Simulation summary

crystal, space group, case, experiment, theory, volume [Å³/atom]
ordered Zr0.5Ti0.5O2, Pmn21, (001)-plane biaxial strain: +1%, -, rigid-ion Morse (force field), 19.4
InGa3O6, Cm, -2% uniaxial strain along [100], -, PET-OMat-S+D3(BJ) (machine-learned potential), 11.6
α-lithium metaaluminate, R-3m, (0001)-plane biaxial strain: +2%, "unstrained LiAlO2 (P41212): volume = 10.43 Å³/atom (345 K, diffraction)", rigid-ion Morse (force field), 8.2
titanium disulphide, Fm-3m, at 4 GPa, TiS2 (C2/m) at ambient pressure: volume = 39.12 Å³/atom (diffraction), MACE-MPA-0 (machine-learned potential), 17.0
Cs2YAsSe, P-6m2, (0001)-plane biaxial strain: +2%, -, LDA, 40.5
W4AlS8, F-43m, -, -, PBEsol, 17.4
TiWCo6, P4/mmm, (001)-plane biaxial strain: +0.75%, -, EAM (force field), 12.5
W2MoO9, Cmmm, +2% biaxial strain in the (001) plane, -, PET-OMAD-S (machine-learned potential), 15.6
tetragonal tungstic oxide, P4/ncc, -, volume = 13.74 Å³/atom (diffraction), r2SCAN+rVV10, 13.3
LaOH, Fddd, at 3 GPa, -, optB88-vdW, 17.0
NbSSe, P-6m2, uniaxially strained by +3% along [0001], -, PBE+D3(BJ), 19.8
rock-salt LaP, Fm-3m, -, volume = 27.18 Å³/atom (diffraction), PBEsol, 26.7
ordered W0.5Mo0.5Se2, P-6m2, (0001)-plane biaxial strain: -1.2%, -, PBE+D3(BJ), 19.4
B2NSb, P3m1, -, -, PET-OMat-S (machine-learned potential), 12.0
Cd5ZnS6, R3, -, -, PET-MAD-S 1.6+D3(BJ) (machine-learned potential), 23.9
ordered CdSe0.2Te0.8, I4/mmm, at 4 GPa, -, CHGNet 0.3.0 (machine-learned potential), 26.4